SevenNet-0 (machine-learned potential) run on HfO6Sr2Ti (Amm2) finished: lowest Γ-point phonon frequency excluding acoustic modes (imaginary reported as negative) = 69.02 cm⁻¹
GGA-PBEsol run on Ge4NiPt2Ru (Pm), [010] axis strained uniaxially by -3% finished: density of states within about 0.2 eV of the Fermi energy = 0.458 states/eV per atom, total energy per atom referenced to zero strain = 2.300 meV/atom, uniaxial normal stress (compression negative) = -1.078 GPa
GW (G0W0 from PBE) run on Mo2S3Se (P3m1), -0.5% uniaxial strain along [11-20] finished: calculated bandgap energy = 1.13 eV; vs experiment: Mo2S3Se (alloy, P63/mmc): optical gap = 1.79 eV (1 layer, photoluminescence)
GGA-PBEsol run on vacancy-ordered double perovskite cesium hexachlorotellurate, [110] axis strained uniaxially by -1.5% finished: total energy per atom referenced to zero strain = 0.385 meV/atom, uniaxial normal stress (compression negative) = -0.269 GPa
MACE-MPA-0 (machine-learned potential) run on As4GaIn3 (Amm2) finished: atomic volume = 28.3 Å^3/atom
MACE-MPA-0 (machine-learned potential) run on CuO (P63/mmc), at 1 GPa finished: atomic volume = 13.1 Å^3/atom; vs experiment: CuO (C2/c) at ambient pressure: volume = 10.13 Å³/atom (diffraction)
SevenNet-l3i5 (machine-learned potential) run on CoFe3NiPt (P4mm), under biaxial strain of +1% in the (001) plane finished: total energy per atom referenced to zero strain = 0.968 meV/atom, mean in-plane normal stress in the tension-positive convention = 1.224 GPa
GGA-PBE run on As2Pd2Sr (I4/mmm), at a pressure of 4 GPa finished: atomic volume = 19.6 Å^3/atom
mBJ run on Mg2O5Zn3 (R3m), at a pressure of 2 GPa finished: effective mass of electrons = 0.39 mₑ
GGA-PBEsol run on silicon dioxide (SiO2) (I41/amd) finished: density = 3.799 g/cc, nearest-neighbor distance averaged over all atoms = 1.771 Å, cell length a = 3.516 Å, minimum pair distance r_min around Si sites = 1.771 Å; vs experiment: SiO2 (amorphous, fused quartz): density = 2200 kg/m³ (298 K)
PBE+D3(BJ) run on Mo3S5TaTe3 (Pm) finished: atomic volume = 20.0 Å^3/atom
PET-OMat-S (machine-learned potential) run on CuSe2Zn (R3m) finished: atomic volume = 22.1 Å^3/atom
GGA-PBE run on GaS, sheet (remark: doubtful) finished: harmonic average of the effective mass of holes over crystal directions = 3.500 mₑ
GGA-PBEsol run on GaAlSb2 (R3m) finished: bulk modulus = 53 GPa
GGA-PBE run on CrO3V (R3) finished: atomic volume = 9.8 Å^3/atom
GGA-PBE run on O6ReW, 2D form (remark: doubtful) finished: density of states within about 0.2 eV of the Fermi energy = 0.239 states/eV per atom